Calculated properties

- MgZn$_{2}$O$_{3}$ (P6$_{3}$mc, hexagonal): r²SCAN0 calculated largest eigenvalue gap in the neighborhood of the Fermi level 4.079 eV, calculated E$_{LUMO}$ − E$_{HOMO}$ 4.079 eV [lab value: MgZn2O3 (alloy, P63mc): band gap 3.99 eV (film, optical transmission)]
- MnSO4 (Cmcm), neutral S interstitial, 36-atom cell: PBE calculated largest eigenvalue gap in the neighborhood of the Fermi level 1.383 eV, calculated E$_{LUMO}$ − E$_{HOMO}$ 1.383 eV
- Zn2TiO4 (P4122): B3LYP calculated largest eigenvalue gap in the neighborhood of the Fermi level 4.327 eV, calculated E$_{LUMO}$ − E$_{HOMO}$ 4.327 eV [lab value: Zn2TiO4 (cubic inverse spinel, Fd-3m): optical gap 3.56 eV (direct Tauc plot, phase assigned within multiphase powder, diffuse reflectance Tauc plot)]
- NaLiNb$_{2}$O$_{6}$ (R3, rhombohedral): PBE calculated largest eigenvalue gap in the neighborhood of the Fermi level 3.251 eV, calculated E$_{LUMO}$ − E$_{HOMO}$ 3.251 eV
- In3GaO6 (R3), Si substituting for Ga, 1 in 4: LDA calculated largest eigenvalue gap in the neighborhood of the Fermi level 1.416 eV, calculated E$_{LUMO}$ − E$_{HOMO}$ 0.000 eV
- Bi$_{2}$InSbTe$_{3}$Se$_{3}$, point defect Se$_{Te}^{0}$ (next to 1 Bi and 2 In) in a sheet, supercell of 20 atoms: HSE06@PBE calculated largest eigenvalue gap in the neighborhood of the Fermi level 1.081 eV, calculated E$_{LUMO}$ − E$_{HOMO}$ 1.081 eV
- KBiTe2 (R-3m), under -0.8% of biaxial strain in the (0001) plane: HSE06 calculated largest eigenvalue gap in the neighborhood of the Fermi level 1.775 eV, calculated E$_{LUMO}$ − E$_{HOMO}$ 1.775 eV
- Bi3Sb3SeTe8 (P1), neutral Se-on-Te antisite (site 1 of 8), 30-atom cell: HSE06 (remark: doubtful: differences from other cells or methods may come from unequal k-meshes, smearings or other settings) calculated largest eigenvalue gap in the neighborhood of the Fermi level 0.342 eV, calculated E$_{LUMO}$ − E$_{HOMO}$ 0.342 eV
- Mo$_{2}$SSe$_{3}$ (P3m1, trigonal): HSE06@PBE calculated largest eigenvalue gap in the neighborhood of the Fermi level 1.151 eV, calculated E$_{LUMO}$ − E$_{HOMO}$ 1.151 eV
- Cd2STe (P3m1), neutral Li interstitial, under -0.75% of biaxial strain in the (0001) plane (on the ordered crystal's own axes), 36-atom cell: PBEsol+D3(BJ) calculated largest eigenvalue gap in the neighborhood of the Fermi level 0.265 eV, calculated E$_{LUMO}$ − E$_{HOMO}$ 0.000 eV
- Mo2STe3 (P3m1), neutral Te vacancy (site 2 of 3), 24-atom cell: HSE06@PBE calculated largest eigenvalue gap in the neighborhood of the Fermi level 0.663 eV, calculated E$_{LUMO}$ − E$_{HOMO}$ 0.663 eV
- Li$_{2}$PtH$_{4}$ (I4/mmm, tetragonal), point defect V$_{Pt}^{0}$, supercell of 28 atoms: HSEsol calculated largest eigenvalue gap in the neighborhood of the Fermi level 2.072 eV, calculated E$_{LUMO}$ − E$_{HOMO}$ 2.072 eV